{"formula": "rubidium beryllium oxide Rb2BeO2", "sg": "Ibam", "xc": "r2SCAN", "volume [A^3/atom]": 17.0}
{"formula": "TeSe2", "sg": "R-3m", "xc": "r2SCAN+rVV10", "volume [A^3/atom]": 28.0}
{"formula": "HgTlSi7As", "sg": "R3m", "xc": "r2SCAN+rVV10", "volume [A^3/atom]": 23.4}
{"formula": "barium nickel phosphide BaNi2P4", "sg": "Cmce", "xc": "r2SCAN", "volume [A^3/atom]": 17.6}
{"formula": "KVHCl2", "sg": "Cmcm", "xc": "r2SCAN+U+rVV10", "volume [A^3/atom]": 20.7}
{"formula": "cesium potassium manganese fluoride Cs2KMnF6", "sg": "I4/mmm", "xc": "r2SCAN+rVV10", "volume [A^3/atom]": 18.0}
{"formula": "MgGaSe2Br", "sg": "P-3m1", "xc": "r2SCAN+rVV10", "volume [A^3/atom]": 24.8}
{"formula": "Cd2PCl2", "sg": "P21/c", "xc": "PBE", "volume [A^3/atom]": 25.2, "experimental value": "volume 23.90 Å³/atom (diffraction)"}
{"formula": "Ti2Cd5Al2B2", "sg": "P-6m2", "xc": "r2SCAN", "volume [A^3/atom]": 16.8}
{"formula": "intermetallic Yb4Mg3Ga", "sg": "Im-3m", "xc": "r2SCAN", "volume [A^3/atom]": 26.6}
{"formula": "barium manganese oxide BaMnO3", "sg": "P-6m2", "xc": "r2SCAN", "volume [A^3/atom]": 12.9, "experimental value": "BaMnO3 (P63/mmc): volume 13.54 Å³/atom (diffraction)"}
{"formula": "chromium manganese iron arsenide CrMnFe4As2", "sg": "Amm2", "xc": "r2SCAN", "volume [A^3/atom]": 14.0}
{"formula": "barium iron oxide BaFe2O4", "sg": "P-31m", "xc": "r2SCAN+U", "volume [A^3/atom]": 15.9, "experimental value": "BaFe2O4 (Cmc21): volume 15.47 Å³/atom (diffraction)"}
{"formula": "cobalt manganese fluoride CoMnF4", "sg": "Cmmm", "xc": "r2SCAN+U", "volume [A^3/atom]": 12.5}
{"formula": "AgSbO3", "sg": "Fd-3m", "xc": "r2SCAN", "volume [A^3/atom]": 13.6, "experimental value": "volume 13.44 Å³/atom (298 K, diffraction)"}
{"formula": "cadmium indium gallium telluride CdInGaTe4", "sg": "I-4", "xc": "r2SCAN", "volume [A^3/atom]": 35.0}